{"formula": "Ta2MoCoIr2Si3", "sg": "Amm2", "xc": "GGA-PBEsol", "DOS within ~0.2 eV of E_F [states/eV per atom]": 0.817}
{"formula": "HgSn2S3", "sg": "I4/mmm", "xc": "rVV10", "DOS within ~0.2 eV of E_F [states/eV per atom]": 0.321, "G_H [GPa]": 18.01, "modulus of elasticity (Hill average) [GPa]": 48.85, "C11 [GPa]": 90.76, "C12 [GPa]": 49.60, "C13 [GPa]": 37.76}
{"formula": "Ni", "sg": "Pm-3n", "xc": "MS-PBEl", "DOS within ~0.2 eV of E_F [states/eV per atom]": 1.263, "spin polarization P close to the Fermi level [%]": -76.81, "maximum atom-resolved spin moment [μ_B]": 0.748, "lab value": "Ni (Fm-3m): ordered moment = 0.62 μB (for Ni, neutron scattering)"}
{"formula": "RuNiLaGe2", "sg": "I-4m2", "xc": "PBEsol+U+SOC", "DOS within ~0.2 eV of E_F [states/eV per atom]": 0.576}